* ordered PbS$_{0.5}$Se$_{0.5}$ in R$\bar{3}$m, (10$\bar{1}$0) surface plane, 3.7 Å slab: PBE calculated direct band gap 0.933 eV [measured: bulk PbS0.5Se0.5 (alloy, Fm-3m): band gap 0.33 eV (300 K)]
* silver indium antimonide (Ag$_3$In$_4$Sb) in Pm: PW91 density of states within about 0.4 eV of the Fermi energy 0.355 states/eV per atom
* magnesium zinc cadmium telluride (Mg$_3$ZnCd$_2$Te$_6$) in Cm, (010) surface plane, 6.8 Å slab: r2SCAN E$_{vac}$ − E$_{VBM}$ 5.6 eV
* ordered TlAl$_{0.5}$In$_{0.5}$Se$_2$ in I$\bar{4}$2m: PET-OMat-S (machine-learned potential) heat of formation -0.6 eV atom⁻¹
* ordered GeS$_{0.5}$Se$_{0.5}$ in Pmc2$_1$, nanosheet, 3-layer slab: HSE06@PBE calculated direct band gap 1.651 eV [measured: bulk GeS0.5Se0.5 (alloy, Pnma): smallest direct gap 1.38 eV (polarised absorption and photoreflectance)]
* ordered Cd$_{0.25}$Zn$_{0.75}$S$_{0.5}$Se$_{0.5}$ in P3m1, P replacing Se (PSe) (next to 1 Cd and 3 Zn), with 12.5% phosphorus: PBE (remark: doubtful: the moment doesn't fit the electron count, so bands are partly filled on this k-mesh) total spin moment per cell 0.556 μB, maximum site-projected spin moment 0.095 μB
* palladium (Pd), (001) surface plane, 9.8 Å slab: PBE density of states within about 0.2 eV of the Fermi energy 2.192 states/eV per atom
* copper zirconium phosphide (Cu$_2$ZrP$_2$) in P$\bar{3}$m1, (0001) surface plane, 18.2 Å slab: PET-OMAD-S (machine-learned potential) surface energy per unit area 0.8 J/m^2